{"compound": "zinc-blende GaP", "space_group": "F-43m", "system": "(110) surface, 3.8 Å film", "observed": "ionisation energy 6.01 eV ((110) face)", "method": "r2SCAN meta-GGA", "ionisation energy [eV]": 5.85}
{"compound": "(001)-oriented γ-TaNO surface", "system": "6.4 Å thick film", "method": "GGA-PBEsol", "ionisation energy [eV]": 6.06}